{"formula": "Pt-Ni-Cu compound Pt4NiCu4", "sg": "I4/mmm", "xc": "PET-OMat-S (machine-learned potential)", "isotropic shear modulus μ (Hill approximation) [GPa]": 55.91, "E_VRH [GPa]": 152.8, "C11 [GPa]": 276.6, "C12 [GPa]": 135.0, "C13 [GPa]": 168.1, "C33 [GPa]": 219.0}
{"formula": "Pt-Co compound PtCo3", "sg": "Fmmm", "xc": "EAM (force field)", "isotropic shear modulus μ (Hill approximation) [GPa]": 54.17, "E_VRH [GPa]": 148.8, "C11 [GPa]": 232.8, "C12 [GPa]": 175.0, "C13 [GPa]": 179.3, "C33 [GPa]": 226.1}
{"formula": "Zn4CdS4Se", "sg": "I-4", "xc": "SevenNet-0+D3(BJ) (machine-learned potential)", "isotropic shear modulus μ (Hill approximation) [GPa]": 24.60, "E_VRH [GPa]": 66.08, "C11 [GPa]": 96.97, "C12 [GPa]": 53.17, "C13 [GPa]": 60.50, "C33 [GPa]": 89.64}
{"formula": "rubidium sodium bismuth arsenide (Rb4Na2BiAs)", "sg": "C2/m", "xc": "DFT-PBEsol", "isotropic shear modulus μ (Hill approximation) [GPa]": 7.71, "E_VRH [GPa]": 19.35, "highest phonon frequency at q = 0 for the cell used in the calculation [cm^-1]": 148.9, "mixing energy relative to Rb2NaBi and Rb2NaAs in the P63/mmc structure [meV/atom]": 8.273, "νH": 0.254, "isotropic aggregate VP [km/s]": 2.550}
{"formula": "rubidium cadmium indium chloride (RbCdInCl6)", "sg": "P312", "xc": "PET-OMAD-S+D3(BJ) (machine-learned potential)", "isotropic shear modulus μ (Hill approximation) [GPa]": 6.63, "E_VRH [GPa]": 17.77, "C11 [GPa]": 40.92, "C12 [GPa]": 22.92, "C13 [GPa]": 15.18, "C33 [GPa]": 14.37}
{"formula": "Zr-Ni-Au compound Zr2Ni2Au", "sg": "P4/mbm", "xc": "EAM (force field)", "remark": "doubtful: it relaxed to a cell whose proportions differ from the given one's by over 8%", "isotropic shear modulus μ (Hill approximation) [GPa]": 35.13, "E_VRH [GPa]": 97.48, "C11 [GPa]": 177.7, "C12 [GPa]": 110.5, "C13 [GPa]": 141.5, "C33 [GPa]": 162.4}
{"formula": "Ti-Ru-Fe compound Ti3Ru2Fe", "sg": "P4/mmm", "xc": "SevenNet-0 (machine-learned potential)", "isotropic shear modulus μ (Hill approximation) [GPa]": 39.73, "E_VRH [GPa]": 112.2, "C11 [GPa]": 290.8, "C12 [GPa]": 165.5, "C13 [GPa]": 178.2, "C33 [GPa]": 301.1}
{"formula": "Rh8Cu", "sg": "I4/mmm", "xc": "SevenNet-l3i5 (machine-learned potential)", "isotropic shear modulus μ (Hill approximation) [GPa]": 95.83, "E_VRH [GPa]": 254.1, "C11 [GPa]": 403.9, "C12 [GPa]": 119.2, "C13 [GPa]": 207.6, "C33 [GPa]": 313.6}
{"formula": "Fe6Mn3Si2Ge", "sg": "Immm", "xc": "PET-OMat-S (machine-learned potential)", "isotropic shear modulus μ (Hill approximation) [GPa]": 118.1, "E_VRH [GPa]": 307.7, "highest phonon frequency at q = 0 for the cell used in the calculation [cm^-1]": 358.6, "mixing energy relative to MnFe2Si and MnFe2Ge in the Fm-3m structure [meV/atom]": 4.221, "νH": 0.302, "isotropic aggregate VP [km/s]": 7.284}
{"formula": "Co-Ni-Cu compound CoNiCu", "sg": "P4/nmm", "xc": "EAM (force field)", "isotropic shear modulus μ (Hill approximation) [GPa]": 66.98, "E_VRH [GPa]": 174.4, "C11 [GPa]": 264.4, "C12 [GPa]": 59.37, "C13 [GPa]": 121.9, "C33 [GPa]": 187.3}
{"formula": "lithium copper gallium selenide (LiCuGa2Se4)", "sg": "I-42m", "xc": "PET-MAD-S 1.6 (machine-learned potential)", "isotropic shear modulus μ (Hill approximation) [GPa]": 24.40, "E_VRH [GPa]": 63.27, "C11 [GPa]": 71.81, "C12 [GPa]": 44.17, "C13 [GPa]": 40.11, "C33 [GPa]": 73.93}
{"formula": "calcium molybdenum oxide (CaMoO4)", "sg": "P4/nbm", "xc": "DFT-PBEsol", "isotropic shear modulus μ (Hill approximation) [GPa]": 32.19, "E_VRH [GPa]": 85.52, "C11 [GPa]": 124.0, "C12 [GPa]": 38.11, "C13 [GPa]": 68.85, "C33 [GPa]": 176.0, "measured": "CaMoO4 (I41/a): Young's modulus 103 GPa; CaMoO4 (powellite, I41/a): shear modulus 39.9 GPa (single crystal, 298 K, isotropic average)"}
{"formula": "Cd4KRbCs2P4", "sg": "C2/m", "xc": "PET-OMat-S (machine-learned potential)", "isotropic shear modulus μ (Hill approximation) [GPa]": 17.51, "E_VRH [GPa]": 43.01, "highest phonon frequency at q = 0 for the cell used in the calculation [cm^-1]": 286.4, "mixing energy relative to CsKCd2P2 and CsRbCd2P2 in the P-3m1 structure [meV/atom]": 1.482, "νH": 0.228, "isotropic aggregate VP [km/s]": 3.449}
{"formula": "post-perovskite SnCaO3", "xc": "MACE-MPA-0 (machine-learned potential)", "isotropic shear modulus μ (Hill approximation) [GPa]": 64.28, "E_VRH [GPa]": 165.1, "νH": 0.284, "isotropic aggregate VP [km/s]": 6.262, "polycrystalline transverse sound velocity [km/s]": 3.437, "Debye temperature ΘD from the average sound velocity [K]": 490.0, "measured": "SnCaO3 (Pnma): shear modulus 88 GPa (powder, ultrasonic interferometry); SnCaO3 (orthorhombic, Pnma): longitudinal speed of sound 6.97 km/s (polycrystal); SnCaO3 (perovskite structure, Pnma): transverse speed of sound 3.87 km/s (polycrystal)"}
{"formula": "manganese gallium germanide (Mn8GaGe3)", "sg": "Amm2", "xc": "SevenNet-l3i5 (machine-learned potential)", "remark": "doubtful: it relaxed to a cell whose proportions differ from the given one's by over 8%", "isotropic shear modulus μ (Hill approximation) [GPa]": 58.59, "E_VRH [GPa]": 156.5, "highest phonon frequency at q = 0 for the cell used in the calculation [cm^-1]": 394.1, "mixing energy relative to Mn2Ge and Mn2Ga in the I4/mmm structure [meV/atom]": -19.78, "νH": 0.335, "isotropic aggregate VP [km/s]": 5.529}
{"formula": "PtSbAs", "sg": "P213", "xc": "DFT-PBEsol", "isotropic shear modulus μ (Hill approximation) [GPa]": 75.60, "E_VRH [GPa]": 191.4, "C11 [GPa]": 275.1, "C12 [GPa]": 67.01, "C44 [GPa]": 60.91, "νH": 0.266}
{"formula": "Zn2STe", "sg": "I-42d", "xc": "DFT-PBEsol", "isotropic shear modulus μ (Hill approximation) [GPa]": 28.74, "E_VRH [GPa]": 74.80, "C11 [GPa]": 87.04, "C12 [GPa]": 49.67, "C13 [GPa]": 51.08, "C33 [GPa]": 86.29}
{"formula": "Ba2La2CoTe2O12", "sg": "R-3", "xc": "DFT-HSE06", "isotropic shear modulus μ (Hill approximation) [GPa]": 50.65, "E_VRH [GPa]": 130.7, "C11 [GPa]": 199.5, "C12 [GPa]": 88.95, "C13 [GPa]": 56.22, "C33 [GPa]": 149.7}
{"formula": "Zr6CN4O", "sg": "C2", "xc": "MACE-MPA-0 (machine-learned potential)", "isotropic shear modulus μ (Hill approximation) [GPa]": 126.4, "E_VRH [GPa]": 322.1, "highest phonon frequency at q = 0 for the cell used in the calculation [cm^-1]": 540.0, "mixing energy relative to Zr6C5O and Zr6N5O in the C2/m structure [meV/atom]": -36.71, "νH": 0.274, "isotropic aggregate VP [km/s]": 7.592}
{"formula": "RbNa2Au3BiSb", "sg": "R3m", "xc": "SOGGA11", "isotropic shear modulus μ (Hill approximation) [GPa]": 13.66, "E_VRH [GPa]": 33.71, "highest phonon frequency at q = 0 for the cell used in the calculation [cm^-1]": 176.0, "mixing energy relative to RbNa2Au3Bi2 and RbNa2Au3Sb2 in the R-3m structure [meV/atom]": 1.456, "νH": 0.234, "isotropic aggregate VP [km/s]": 2.286}
{"formula": "Pt-Co-Ni-Ga compound Pt4CoNi3Ga4", "sg": "P-1", "xc": "PET-OMat-S (machine-learned potential)", "isotropic shear modulus μ (Hill approximation) [GPa]": 58.43, "E_VRH [GPa]": 157.8, "highest phonon frequency at q = 0 for the cell used in the calculation [cm^-1]": 226.9, "mixing energy relative to PtNiGa and PtCoGa in the C2/m structure [meV/atom]": 6.823, "νH": 0.351, "isotropic aggregate VP [km/s]": 4.401}
{"formula": "Ca-Pd-Au-Ag compound Ca4PdAu2Ag", "sg": "R-3m", "xc": "PET-OMat-S (machine-learned potential)", "isotropic shear modulus μ (Hill approximation) [GPa]": 18.15, "E_VRH [GPa]": 48.21, "C11 [GPa]": 71.47, "C12 [GPa]": 35.75, "C13 [GPa]": 32.29, "C33 [GPa]": 77.08}
{"formula": "Ta-Ti-Nb compound Ta2Ti3Nb4", "sg": "Fmmm", "xc": "PET-MAD-S 1.6 (machine-learned potential)", "isotropic shear modulus μ (Hill approximation) [GPa]": 15.50, "E_VRH [GPa]": 44.58, "highest phonon frequency at q = 0 for the cell used in the calculation [cm^-1]": 207.6, "νH": 0.438, "isotropic aggregate VP [km/s]": 3.931, "polycrystalline transverse sound velocity [km/s]": 1.307}
{"formula": "Ga2In3AsSb4", "sg": "Imm2", "xc": "DFT-PBEsol", "isotropic shear modulus μ (Hill approximation) [GPa]": 24.50, "E_VRH [GPa]": 62.84, "νH": 0.282, "calculated Vickers hardness (empirical relation) [GPa]": 3.700, "isotropic aggregate VP [km/s]": 3.788, "polycrystalline transverse sound velocity [km/s]": 2.086}
{"formula": "Ti-W-Co compound Ti5WCo4", "sg": "P4/mmm", "xc": "EAM (force field)", "isotropic shear modulus μ (Hill approximation) [GPa]": 47.08, "E_VRH [GPa]": 127.2, "C11 [GPa]": 166.8, "C12 [GPa]": 130.5, "C13 [GPa]": 131.7, "C33 [GPa]": 163.4}
{"formula": "Ag-Cu-Pt compound Ag6CuPt7", "sg": "Amm2", "xc": "MACE-MPA-0 (machine-learned potential)", "isotropic shear modulus μ (Hill approximation) [GPa]": 47.64, "E_VRH [GPa]": 128.4, "highest phonon frequency at q = 0 for the cell used in the calculation [cm^-1]": 174.9, "mixing energy relative to Ag3Cu4 and Ag3Pt4 in the I4/mmm structure [meV/atom]": -31.00, "νH": 0.348, "isotropic aggregate VP [km/s]": 3.668}
{"formula": "Ca-Pt-Ag compound Ca4Pt3Ag", "sg": "R-3m", "xc": "MACE-MPA-0 (machine-learned potential)", "isotropic shear modulus μ (Hill approximation) [GPa]": 24.62, "E_VRH [GPa]": 65.27, "C11 [GPa]": 97.58, "C12 [GPa]": 47.80, "C13 [GPa]": 40.18, "C33 [GPa]": 109.9}
{"formula": "Nb5In", "sg": "P4/mmm", "xc": "PET-OMAD-S (machine-learned potential)", "isotropic shear modulus μ (Hill approximation) [GPa]": 36.36, "E_VRH [GPa]": 100.4, "C11 [GPa]": 186.2, "C12 [GPa]": 131.3, "C13 [GPa]": 108.7, "C33 [GPa]": 191.1}
{"formula": "alpha-W", "xc": "PET-MAD-S 1.6 (machine-learned potential)", "isotropic shear modulus μ (Hill approximation) [GPa]": 125.8, "E_VRH [GPa]": 319.9, "C11 [GPa]": 410.2, "C12 [GPa]": 145.5, "C44 [GPa]": 121.5, "νH": 0.272, "measured": "shear modulus 150 GPa (soft), Young's modulus 406 GPa (wire), C11 502 GPa (single crystal, 298 K), C12 204.53 GPa (bcc, single crystal, 300 K), C44 151 GPa (bcc, single crystal, 298 K), Poisson's ratio 0.28 (wire)"}
{"formula": "Al2Ga3N2SbP2", "sg": "Cm", "xc": "PET-OMat-S (machine-learned potential)", "isotropic shear modulus μ (Hill approximation) [GPa]": 52.84, "E_VRH [GPa]": 132.6, "highest phonon frequency at q = 0 for the cell used in the calculation [cm^-1]": 666.6, "mixing energy relative to Ga3Al2N2P3 and Ga3Al2N2Sb3 in the Cm structure [meV/atom]": 16.33, "νH": 0.255, "isotropic aggregate VP [km/s]": 5.990}
{"formula": "MgScHf", "sg": "P4/nmm", "xc": "PET-OMat-S (machine-learned potential)", "isotropic shear modulus μ (Hill approximation) [GPa]": 28.72, "E_VRH [GPa]": 73.92, "C11 [GPa]": 104.5, "C12 [GPa]": 25.66, "C13 [GPa]": 48.74, "C33 [GPa]": 67.51}
{"formula": "Ta2VFe", "sg": "Pm-3m", "xc": "PET-OMat-S (machine-learned potential)", "isotropic shear modulus μ (Hill approximation) [GPa]": 69.09, "E_VRH [GPa]": 185.7, "C11 [GPa]": 306.8, "C12 [GPa]": 144.4, "C44 [GPa]": 62.01, "highest phonon frequency at q = 0 for the cell used in the calculation [cm^-1]": 289.9}